Q: What does r²SCAN give for Pt$_{2}$HgGa [P4/mmm]?
A: The ρ is 16.88 g/cm3, the decomposition energy ΔE$_{d}$ (compound minus competing phases) is 105 meV/atom, the atomization energy per atom is 4.02 eV/atom and the DOS at E$_{F}$ is 0.25 per eV per atom.

Q: What does r2SCAN+rVV10 give for Si$_{5}$Se$_{2}$S$_{8}$ [Ibam]?
A: The E$_{form}$ is -0.69 eV/atom.

Task: estimate the G0W0 with spin-orbit coupling result for Mg$_{3}$ZnSc$_{8}$Se$_{16}$ [P2/m].
Answer: computed band-gap energy 1.92 eV

Task: estimate the an estimate of Ce³⁺'s light (r2SCAN+U ΔSCF and a learned potential's force constants, scaled to measurement) result for rhombohedral Cl3RbSr [No. 148].
Answer: est. Ce(III) 5d-to-4f transition energy in emission 3.56 eV

Q: What does a learned potential (on structures that it relaxed and DFT didn't) give for V$_{2}$SiO$_{5}$ [P$\bar{1}$] (ion: Cu, by: interstitial, directions: 1)?
A: The MLIP migration barrier of interstitial Cu along the lowest-energy path is 1.05 eV.

Task: estimate the r²SCAN result for PbSc$_{2}$S$_{4}$ [Cmcm].
Answer: K$_{0}$ 70 GPa

Task: estimate the r²SCAN result for Co$_{7}$Ga [Fm$\bar{3}$m].
Answer: E$_{form}$ 0.00 eV/atom

Measurements on PbBi2S4 (galenobismutite, Pnma) find a density of 7.12 g/cm³ (from X-ray cell).
Task: estimate the r2SCAN+rVV10 result for PbBi2S4 [R-3m].
Answer: ρ 6.83 g/cm3, decomposition energy ΔE$_{d}$ (compound minus competing phases) 27 meV/atom and atomization energy per atom 3.40 eV/atom

When NaMo2(PO4)3 (R-3c) is measured, the volume is 13.14 Å³/atom (diffraction).
Task: estimate the r2SCAN+U result for NaMo$_{2}$(PO$_{4}$)$_{3}$ [C2].
Answer: V/N 13.4 Å³/atom

Q: What does r2SCAN+rVV10 give for Pb$_{2}$MgCl$_{6}$ [P$\bar{3}$]?
A: The V/N is 24.4 Å³/atom.

Task: estimate the HSE06, as a correction to r2SCAN result for the (001) surface of Ca2HfZrO6 [P21/c] (against: GaAs) (remark: from the mean of two faces 1.4 eV apart; about 1.2 eV more on a face of like energy).
Answer: HSE06 ionization potential 6.34 eV and EA (HSE06) 0.46 eV

Q: What does r²SCAN give for the (213) surface of Rh2TiGe [I4/mmm]?
A: The work function φ is 4.54 eV.

Task: estimate the HSE06 with spin-orbit coupling result for KHg$_{2}$I [Cmcm].
Answer: difference between the direct and fundamental band gaps (HSE06+SOC) 1.06 eV and HSE06 band gap reduction due to spin-orbit coupling 0.10 eV

Q: What does r²SCAN give for a (01$\bar{1}$2)-oriented AuReN$_{2}$ surface [R$\bar{3}$m]?
A: The work function φ is 5.32 eV.

Q: What does HSE06 give for VB$_{2}$O$_{4}$ [C2/c]?
A: The max. atomic moment is 2.18 μB, the J$_{s}$ is 0.00 T and the energy advantage of parallel spin alignment over the best alternative arrangement is -246 meV per magnetic atom.

Q: What does HSE06 give for Cu$_{2}$BeSiTe$_{4}$ [Pc]?
A: The computed direct band gap is 1.75 eV, the computed E$_{g}$ (with SOC) is 1.22 eV, the ρ is 5.56 g/cm3 and the decomposition energy ΔE$_{d}$ (compound minus competing phases) is -8 meV/atom.